{"compound": "NbSiP", "space_group": "P4/nmm", "method": "BLYP", "cell volume per atom [Å^3/atom]": 16.2}
{"compound": "Ta2Co3Ru3", "space_group": "Fmmm", "method": "SevenNet-0 (machine-learned potential)", "cell volume per atom [Å^3/atom]": 13.6}
{"compound": "La2Au", "space_group": "#225", "method": "SevenNet-0 (machine-learned potential)", "cell volume per atom [Å^3/atom]": 33.9}
{"compound": "beta-LiAl", "space_group": "Fd-3m", "method": "PET-MAD-S 1.6 (machine-learned potential)", "cell volume per atom [Å^3/atom]": 15.9}
{"compound": "TaNb2Cu6In3", "space_group": "Cmmm", "method": "HSE06", "cell volume per atom [Å^3/atom]": 15.8}
{"compound": "Ge5SnS5Te", "space_group": "#156", "method": "MACE-MPA-0 (machine-learned potential)", "remark": "doubtful: it relaxed to a cell whose proportions differ from the given one's by over 8%", "cell volume per atom [Å^3/atom]": 23.6}
{"compound": "Ag2HgSnSSe3", "space_group": "Cm", "method": "PBEsol", "cell volume per atom [Å^3/atom]": 26.4}
{"compound": "In2TeS4", "space_group": "I4/m", "method": "PBEsol", "cell volume per atom [Å^3/atom]": 25.4}
{"compound": "V3B4", "space_group": "#71", "method": "HSE03", "cell volume per atom [Å^3/atom]": 8.3, "experiment": "volume = 8.62 Å³/atom (295 K, diffraction)"}
{"compound": "Ag3In", "space_group": "#25", "method": "optB88-vdW", "remark": "doubtful: it relaxed to a cell whose proportions differ from the given one's by over 8%", "cell volume per atom [Å^3/atom]": 18.9, "experiment": "Ag3In (Pm-3m): volume = 17.79 Å³/atom (diffraction)"}
{"compound": "3R-NbSe2", "space_group": "R3m", "method": "optB88-vdW", "cell volume per atom [Å^3/atom]": 22.4, "experiment": "volume = 21.62 Å³/atom (diffraction)"}
{"compound": "Al8NP7", "space_group": "P-4m2", "method": "GFN1-xTB (tight binding)", "cell volume per atom [Å^3/atom]": 20.3}
{"compound": "BaPbI", "space_group": "R-3m", "system": "+1% uniaxial strain along [11-20]", "method": "rev-vdW-DF2", "cell volume per atom [Å^3/atom]": 45.5}
{"compound": "MoIr2Al", "space_group": "P4/mmm", "method": "SCAN+rVV10", "cell volume per atom [Å^3/atom]": 13.7}
{"compound": "VNbCN", "space_group": "I41md", "method": "r2SCAN", "cell volume per atom [Å^3/atom]": 10.0}
{"compound": "WGeSi", "space_group": "#107", "method": "r2SCAN", "cell volume per atom [Å^3/atom]": 14.2}
{"compound": "TiRuCu", "space_group": "I4mm", "method": "r2SCAN", "cell volume per atom [Å^3/atom]": 13.8}
{"compound": "NbFeNiIn", "space_group": "Imm2", "method": "MACE-MPA-0 (machine-learned potential)", "cell volume per atom [Å^3/atom]": 14.8}
{"compound": "Pd3Te2", "space_group": "#155", "method": "r2SCAN", "cell volume per atom [Å^3/atom]": 21.5}
{"compound": "Cu4In3GaO8", "space_group": "#164", "method": "PET-MAD-S 1.6 (machine-learned potential)", "cell volume per atom [Å^3/atom]": 13.0}
{"compound": "Y6InAgZn4", "space_group": "#139", "method": "r²SCAN+SOC", "cell volume per atom [Å^3/atom]": 23.5}
{"compound": "Ba2La2Cu2S4TeSe", "space_group": "Amm2", "method": "PET-MAD-S 1.6 (machine-learned potential)", "cell volume per atom [Å^3/atom]": 28.2}
{"compound": "K6O2Te", "space_group": "#162", "method": "r2SCAN", "cell volume per atom [Å^3/atom]": 34.4}
{"compound": "SrCoO6I", "space_group": "#149", "method": "r2SCAN", "cell volume per atom [Å^3/atom]": 13.2}
{"compound": "MoN2", "space_group": "#181", "method": "r2SCAN", "cell volume per atom [Å^3/atom]": 20.5}
{"compound": "LaYAuZn", "space_group": "#99", "method": "LAK", "cell volume per atom [Å^3/atom]": 26.1}
{"compound": "delafossite AgAlO2", "space_group": "#166", "system": "1.5 GPa", "method": "HSE06", "cell volume per atom [Å^3/atom]": 10.9, "experiment": "AgAlO2 (P63/mmc) at ambient pressure: volume = 11.09 Å³/atom (diffraction)"}
{"compound": "Na4Hg4TeSe3", "space_group": "#8", "method": "r2SCAN", "cell volume per atom [Å^3/atom]": 29.9}
{"compound": "Ti3W2Ru", "space_group": "#123", "method": "TPSS", "cell volume per atom [Å^3/atom]": 15.2}
{"compound": "CuZnSn2O6", "space_group": "R3", "method": "r2SCAN", "cell volume per atom [Å^3/atom]": 11.3}
{"compound": "FeAl", "space_group": "Pm-3m", "method": "EAM (force field)", "cell volume per atom [Å^3/atom]": 13.5, "experiment": "volume = 12.32 Å³/atom (diffraction)"}
{"compound": "A15 Ti3Ir", "space_group": "Pm-3n", "system": "+3.6% biaxial strain in the (001) plane", "method": "HSE12s", "cell volume per atom [Å^3/atom]": 15.6, "experiment": "unstrained Ti3Ir (Pm-3n): volume = 15.71 Å³/atom (diffraction)"}